formula	space group	theory	remark	result	measured
Hf5C4N	C2/m	r²SCAN	-	ΔEf -1.30 eV/atom	-
B20 GeRu(111) slab	-	GGA-PBEsol	may be polar	surface energy σ 2.11 J/m²	-
tetragonal Fe₈O₂₃Sr₈	-	r2SCAN+U	-	crystal density 5.47 g/cm³; energy relative to competing phases 2 meV/atom; N(EF) 0.07 per eV per atom	-
LuO₆PaSr₂	P2₁/c	HSE	-	computed min. direct gap 5.45 eV; computed energy gap including spin-orbit interaction 5.12 eV	-
CuGaGeTe₄	I4̄	r²SCAN	-	λ (r2SCAN, 0.1 holes/atom) 0.32; ω_log (r2SCAN, 0.1 holes/atom) 8.4 meV; r2SCAN superconducting transition temperature from anisotropic theory with 0.1 holes per atom 0.0 K; r2SCAN Tc for p-type doping of 0.1 holes per atom 0.0 K	-
P₄Pa₃Ru₇	C2/m	r2SCAN, for the best-conducting or the mean polarisation	above a zero of ε1 at 0.33 eV that is too damped to count	lowest plasmon energy (best-conducting or mean polarization) 18.95 eV	-
Al₉CaMn₃(110) slab	C2/m	r²SCAN	-	surface energy σ 1.30 J/m²	-
TiWB3	Cmcm	Meep, on r2SCAN	-	wire-grid extinction ratio (ER) at λ = 248 nm 34.5 dB; pass-axis transmittance of the wire grid at 248 nm 44 %	-
cobalt phosphoselenide	Pbca	r2SCAN+rVV10	-	crystal density 6.41 g/cm³; energy relative to competing phases -54 meV/atom; atomisation energy per atom 4.25 eV/atom	density = 6.39 g/cm³ (pararammelsbergite type, 298 K, X-ray density)
Ba₂BiInSe₅	Cmc2₁	HSE	-	computed min. direct gap 2.09 eV	-
Ba₃Lu₄O₉	R3	r2SCAN0	-	computed min. direct gap 6.12 eV; crystal density 8.12 g/cm³; energy relative to competing phases -7 meV/atom	band gap = 5.64 eV (powder, diffuse reflectance)
Cr₃FeMn₂O₈	R3̄m	r2SCAN+U	-	computed VBM–CBM gap 2.14 eV	-
Cu₂Ga₂STe₃	C2	r²SCAN	-	lattice thermal conductivity κa at 300 K from r2SCAN BTE calculations 7.42 W m⁻¹ K⁻¹; BTE-calculated b-direction phonon thermal conductivity κph at 300 K in r2SCAN 6.96 W m⁻¹ K⁻¹; lattice thermal conductivity κL in the c direction at 300 K from the phonon BTE with the r2SCAN functional 6.94 W m⁻¹ K⁻¹; phonon mean-free-path at a normalised accumulated thermal conductivity of 0.5 at 300 K (Peierls–Boltzmann equation, r²SCAN) 115.5 nm; isotope-pure κph at T = 300 K, averaged over directions (BTE, r2SCAN) 7.23 W m⁻¹ K⁻¹; relative weight of four-phonon processes in the scattering of heat-conducting phonons at 300 K (r2SCAN Boltzmann transport) 12.2 %	-
Pb2IClF2	P4mm	DD-r2SCANH with spin-orbit coupling	-	bandgap difference (lowest direct − fundamental, DD-r2SCANH) 0.24 eV	-
As₃SSc₄	Pm3̄m	r²SCAN	-	bulk modulus 96 GPa	-
CaO₁₃Sc₄Si₃	P6₃	r²SCAN	-	bulk modulus 133 GPa	-